Formula & Symmetry & Case & Method & Remark & Result & experiment \\
\hline
Ti$_2$HfSi$_6$ & C222 & - & DFT (PBEsol) & - & electronic density of states near the Fermi level (within about 0.2 eV) 0.402 states/eV per atom; modulus of rigidity (Hill average) 116.1 GPa; Young's modulus E in the Hill approximation 277.2 GPa; Voigt-Reuss-Hill Poisson ratio ν$_{VRH}$ 0.194; v$_L$ (polycrystal) 7.369 km/s; transverse sound velocity v$_t$ of the polycrystalline aggregate 4.542 km/s & - \\
PtK$_2$P$_2$ & Cmcm & - & r2SCAN meta-GGA & - & volume per atom 26.5 Å³/atom & - \\
Ca3GaO & Pm-3m & -1.6% biaxial strain in the (001) plane & TM & - & computed E$_{gap}$ 0.00 eV & - \\
NaSbTe$_2$ & P4mm & - & sX-LDA & doubtful: the gap is so narrow that the bands may be crossed or inverted & computed smallest valence-to-conduction band gap at the same k-point 0.100 eV & NaSbTe2 (alloy, Fm-3m): band gap = 0.47 eV \\
RhNb$_2$Ta$_3$ & P4/mmm & - & AM05 & - & electronic density of states near the Fermi level (within about 0.2 eV) 0.785 states/eV per atom & - \\
Zn2Cd3SeSTe3 & Cm, no. 8 & - & PET-MAD-S 1.6 (machine-learned potential) & - & modulus of rigidity (Hill average) 17.99 GPa; Young's modulus E in the Hill approximation 47.73 GPa; Voigt-Reuss-Hill Poisson ratio ν$_{VRH}$ 0.327; v$_L$ (polycrystal) 3.558 km/s; transverse sound velocity v$_t$ of the polycrystalline aggregate 1.804 km/s; Debye temperature from elastic wave velocities 196.2 K & - \\
CuO & F-43m & +1.2% uniaxial strain along [110] & MS-B86bl & - & volume per atom 11.5 Å³/atom & unstrained CuO (C2/c): volume = 10.13 Å³/atom (diffraction) \\
PtCo4Pd & P2/m & - & PET-OMat-S (machine-learned potential) & - & modulus of rigidity (Hill average) 92.12 GPa; Young's modulus E in the Hill approximation 238.8 GPa; Voigt-Reuss-Hill Poisson ratio ν$_{VRH}$ 0.296; v$_L$ (polycrystal) 5.205 km/s; transverse sound velocity v$_t$ of the polycrystalline aggregate 2.802 km/s; Debye temperature from elastic wave velocities 399.5 K & - \\
BaO & P63/mmc & - & DFT-LDA & - & volume per atom 23.8 Å³/atom & - \\
AlGa$_2$P$_3$ & I-4m2 & +1.5% (001) biaxial strain & DSH & - & computed smallest valence-to-conduction band gap at the same k-point 2.398 eV & - \\
Cd7S2Se2Te3 & R3m & - & DFT (PBEsol) & - & bulk elastic modulus 48 GPa & - \\
AlGaInBSb$_4$ & P222 & - & PET-MAD-S 1.6 (machine-learned potential) & - & v$_L$ (polycrystal) 4.287 km/s; transverse sound velocity v$_t$ of the polycrystalline aggregate 2.425 km/s; Debye temperature from elastic wave velocities 266.7 K & - \\
ZnCd$_3$SeTe$_3$ & R3m & -2.25% (10-10) biaxial strain & r2SCAN-L & - & computed E$_{gap}$ 0.76 eV & - \\
CsRbInGaO4 & I-4 & at 6 GPa & r2SCAN meta-GGA & without LO-TO splitting & highest optical phonon frequency at Γ 768 cm⁻¹ & - \\
K$_3$RbI$_4$Br$_2$Cl$_2$ & P1 & - & r2SCAN meta-GGA & - & mean clamped-ion dielectric constant 3.192; long-wavelength index of refraction (isotropic average) 1.787 & - \\
SnZn$_2$SrGe & I4mm & - & DFT-LDA & - & electronic density of states near the Fermi level (within about 0.2 eV) 0.253 states/eV per atom & - \\
Li2RbPS4 & I-42m & - & BLYP & - & mean clamped-ion dielectric constant 3.915; long-wavelength index of refraction (isotropic average) 1.979; Δn (n$_e$ − n$_o$) 0.012 & - \\
SrS3 & P-421m & - & r2SCAN+D3(BJ) & - & mean clamped-ion dielectric constant 5.851; long-wavelength index of refraction (isotropic average) 2.419 & - \\
SrKAs & F-43m & with the lattice vectors of KSrP & QSGW & - & computed smallest valence-to-conduction band gap at the same k-point 2.724 eV & - \\
GaAlCaTe$_4$ & Ama2 & - & r2SCAN meta-GGA & doubtful & mean clamped-ion dielectric constant 7.696; long-wavelength index of refraction (isotropic average) 2.774 & - \\
AlLiO$_2$ & I-42d & - & HSE06+BSE & - & lowest direct exciton binding energy 0.969 eV; photon energy of the first optically allowed exciton resonance 6.201 eV; BSE refractive index at 589 nm 1.728 & AlLiO2 (orthorhombic, Pna21): refractive index = 1.615 (at 589 nm, greatest principal value) \\
Bi$_2$Mg$_4$O & I4/mmm & - & r2SCAN meta-GGA & - & volume per atom 20.3 Å³/atom & - \\
Ga$_2$Ir$_2$YMg & P-3m1 & - & DFT (PBEsol) & - & elastic stiffness coefficient c$_{33}$ 131.0 GPa; elastic stiffness coefficient c$_{44}$ 62.34 GPa; Voigt-Reuss-Hill Poisson ratio ν$_{VRH}$ 0.288; v$_L$ (polycrystal) 4.379 km/s; transverse sound velocity v$_t$ of the polycrystalline aggregate 2.388 km/s; Debye temperature from elastic wave velocities 307.1 K & - \\
Ba$_2$Sb$_2$O$_7$ & Imma & - & HSE06 hybrid DFT & - & lowest Γ-point phonon frequency excluding acoustic modes (imaginary reported as negative) 38.19 cm⁻¹ & - \\